Computed values

When a (0001)-oriented surface of hexagonal Hf2Mo3Si (space group P63/mmc, #194) is calculated with DFT-r2SCAN, the surface energy is 2.54 J/m2.
When Mg4RhAu6Ga6 (space group Im-3m) is calculated with DFT-r2SCAN, the density is 10.31 g/cm³, the energy above competing phases is 44 meV/atom, the cohesive energy is 3.35 eV/atom and the states at Fermi level is 0.18 per eV per atom.
We ran HSE06+D3 on orthorhombic La2TiO5 (space group Pnma, #62) and found that its calculated least direct gap is 5.37 eV, its calculated band gap with spin-orbit coupling is 5.22 eV, its density is 5.62 g/cm³ and its energy above competing phases is 8 meV/atom. In experiments on it, the density is 5.5 g/cm³.
We ran r2SCAN, static, by perturbation theory on Ga19P7Se13 (space group Cm) and found that its largest static d for like polarisations is 100.58 pm/V and its powder-averaged static d is 50.35 pm/V.
When trigonal Zr5Cl4 (space group P-3m1, #164) is calculated with r2SCAN, from the Fermi surface, the mean plasma frequency is 2.15 eV.
We ran DFT-HSE06 on trigonal KMgAlP2 (space group P3m1, #156) and found that its net moment is 0.00 μB/atom.
When tetragonal ZnBeTe2 (space group I-42d, #122) (temperature: 300, mass of: Zn, mass: 24.3) is calculated with Boltzmann equation in r2SCAN+rVV10, with Zn's mass set to 24.3, the mean lattice thermal conductivity at 300 K by the Boltzmann equation in r2SCAN, with one element's mass changed is 32.01 W/(m K), the lattice thermal conductivity in its best direction at 300 K by the Boltzmann equation in r2SCAN, with one element's mass changed is 33.37 W/(m K), the lattice thermal conductivity in its worst direction at 300 K by the Boltzmann equation in r2SCAN, with one element's mass changed is 29.29 W/(m K), the ratio of the best direction's lattice thermal conductivity to the worst's at 300 K by the Boltzmann equation in r2SCAN, with one element's mass changed is 1.14, the mean lattice thermal conductivity with one isotope of each element at 300 K by the Boltzmann equation in r2SCAN, with one element's mass changed is 40.74 W/(m K) and the mean width of the phonons, as a share of their frequency, at 300 K by the Boltzmann equation in r2SCAN, with one element's mass changed is 0.35 %.
When orthorhombic Sr3La4C14 (space group Immm, #71) is calculated with DFT-r2SCAN, the density is 4.41 g/cm³, the cohesive energy is 6.30 eV/atom and the states at Fermi level is 0.27 per eV per atom.
We ran DFT-r2SCAN on trigonal Sc2VC2 (space group P-3m1, #164) and found that its volume is 13.4 Å³/atom.
When monoclinic Na3CaFe2(PO4)3 (space group C2/c, #15) is calculated with HSE06, on the structure from r2SCAN+U, of the electrons alone, at long wavelengths, the birefringence is 0.029 and the refractive index is 1.655.
We ran DFT-r2SCAN on Pt2Ag (space group P63/mmc) and found that its net moment is 0.00 μB/atom.
When Tl4CdNb2O8 (space group P-4) is calculated with DFT-HSE06, the calculated band gap is 2.72 eV.
When Hf2TlC MAX phase is calculated with DFT-r2SCAN, the spin polarisation of the current, negative for the minority spin is 0.00 %, the lowest plasma frequency of any direction is 1.85 eV, the highest plasma frequency of any direction is 4.96 eV, the resistivity times mean free path is 21.1 10⁻¹⁶ Ω m², the resistivity times mean free path, along the best axis is 15.4 10⁻¹⁶ Ω m² and the resistivity times mean free path, along the worst axis is 82.2 10⁻¹⁶ Ω m².
We ran r2SCAN+U on Fe2O3 (space group Pna21) and found that its energy of formation is -1.67 eV/atom. Experiment gives it a formation enthalpy of -797.9 kJ/mol (acid solution calorimetry).
When trigonal KCuHgSiTe4 (space group P31, #144) is calculated with DFT-r2SCAN, the energy of formation is -0.38 eV/atom.
When InGa5N6 (space group Pmc21) is calculated with DFT-r2SCAN, the volume is 12.0 Å³/atom.